PBEsol predicts that willemite-II trisilicon tetranitride (-1.5% isotropic strain within the (110) plane) (remark: without LO-TO splitting) has a highest Γ-point phonon frequency of 955 1/cm. In experiments on unstrained Si3N4 (P63/m), the highest zone-centre phonon is 1047 cm⁻¹ (Raman).
PBEsol gives CoMnSe (space group F-43m) (fixed MnCoTe cell) a calculated band gap of 0.00 eV.
WC gives GdAuIn (space group P-62m) a highest spin moment of any atom of 6.960 μB.
PBE+U gives manganese(II) metasilicate (space group C2/c) a net magnetic moment μ of 0.00 Bohr magnetons per atom.
PBEsol predicts that CsNS (space group Amm2) has a lowest ω_opt(Γ) (< 0 if imaginary) of 97.11 1/cm.
PBE gives AlGaIn2As4 (space group Pmm2) a density of 4.911 g/cc, a ⟨dNN⟩ of 2.545 Å, an a-axis length of 4.211 Å, a b of 8.422 Å, a unit cell dimension c of 5.970 Å and an average As-site bond length (4 nearest neighbors) of 2.583 Å.
PBEsol predicts that hexagonal zinc telluride (space group P6_3mc) has a Voigt–Reuss–Hill shear modulus of 23.97 GPa, a modulus of elasticity (Hill average) of 62.11 GPa, an elastic stiffness coefficient c11 of 85.07 GPa, an elastic stiffness coefficient c12 of 37.54 GPa and an elastic stiffness coefficient c13 of 27.45 GPa. Measurements on ZnTe (F-43m) find a shear modulus of 23.4 GPa and a Young's modulus of 61.1 GPa.
PBE gives Sn2ZrBa3O9 (space group P-3m1) an effective mass of electrons of 0.32 m₀.
PBEsol gives InAlP2 (space group P-4m2) (+0.5% uniaxial strain along [001]) a strain energy of 0.116 meV atom⁻¹ and a uniaxial normal stress (compression negative) of 0.336 GPa.
SevenNet-0 (machine-learned potential) predicts that B2 PdMn (space group Pm-3m) (-1.5% biaxial strain in the (110) plane) has a strain energy of 4.830 meV atom⁻¹ and a mean in-plane normal stress in the tension-positive convention of -3.462 GPa.
vdW-DF-C09 predicts that CsNiAs2Te7 (space group C2) has a density of electronic states g(E) within roughly 0.4 eV on either side of the Fermi level of 0.507 states/eV per atom.
PBEsol predicts that BiInCu3Ni3 (space group Pm) has a formation enthalpy of 0.05 eV per atom.
PET-OMat-S (machine-learned potential) gives SnNi2LaSi (space group I4mm) an elastic stiffness coefficient c11 of 151.3 GPa, an elastic stiffness coefficient c12 of 66.22 GPa, an elastic stiffness coefficient c13 of 83.99 GPa, an elastic stiffness coefficient c33 of 120.7 GPa and an elastic stiffness coefficient c44 of -125.5 GPa.
PBEsol predicts that HfNF (space group F-43m) (-2.4% uniaxial strain parallel to [111]) has an a-axis length of 5.120 Å, a density of 10.48 g/cc, a ⟨dNN⟩ of 2.177 Å, a shortest bond length from Hf to its first coordination sphere of 2.159 Å, a longest Hf–X distance (X = first-shell neighbor) of 2.236 Å and a mean transverse normal strain of 0.991 %.
EAM (force field) gives L11 CuPt (space group R-3m) a mean atomic volume of 12.8 Å3/atom.
SevenNet-0 (machine-learned potential) gives AlCu3 (space group P-3m1) a formation enthalpy of -0.06 eV per atom. In experiments on AlCu3 (phase not stated), the formation enthalpy is -16.8 kcal/mol (298 K).